{"formula": "InS", "sg": "R-3m", "case": "under biaxial strain of -2% in the (0001) plane", "xc": "PBEsol on HSE06 bands + SOC", "electron mobility at 300 K (mean over directions) [cm²/(V s)]": 555.3, "electron mobility at 300 K (in the strained plane, on average) [cm²/(V s)]": 491.5, "electron mobility at 300 K (normal to the strained plane) [cm²/(V s)]": 683.1, "hole mobility at 300 K (mean over directions) [cm²/(V s)]": 53.79, "hole mobility at 300 K (in the strained plane, on average) [cm²/(V s)]": 12.82, "hole mobility at 300 K (normal to the strained plane) [cm²/(V s)]": 135.7, "experimental value": "unstrained InS (Pnnm): electron mobility = 50 cm²/(V s) (single crystal, 295 K, Hall mobility, Hall effect)"}
{"formula": "Mg2SiGeAs4", "sg": "I-4", "xc": "r2SCAN+rVV10", "hole mass (harmonic mean over directions) [m_e]": 0.248, "energy of mixing from MgSiAs2 and MgGeAs2 in the I-42d structure [meV/atom]": -0.459}
{"formula": "InAl3N3As", "sg": "Pm", "xc": "TM", "density of states within about 0.2 eV of the Fermi level [states/eV per atom]": 0.071}
{"formula": "CaTaGe", "sg": "P4/nmm", "xc": "PET-OMAD-S (machine-learned potential)", "lowest optical phonon at the zone centre (negative if imaginary) [cm⁻¹]": 118.8}
{"formula": "Sc3Bi2S", "sg": "Immm", "xc": "r2SCAN", "remark": "without LO-TO splitting", "highest zone-center phonon [cm⁻¹]": 278}
{"formula": "K2NaAuO", "sg": "P4/mmm", "xc": "PBEsol", "elastic Debye temperature [K]": 211.9}
{"formula": "Sn3Se4", "sg": "C2/m", "xc": "rVV10", "density of states within about 0.2 eV of the Fermi level [states/eV per atom]": 0.410}
{"formula": "hcp Al", "sg": "P63/mmc", "case": "+0.8% uniaxial strain along [0001]", "xc": "HSE06", "mean Fermi velocity [10⁵ m/s]": 16.50, "energy relative to the unstrained cell [meV/atom]": 0.427, "uniaxial stress, positive in tension [GPa]": 1.143}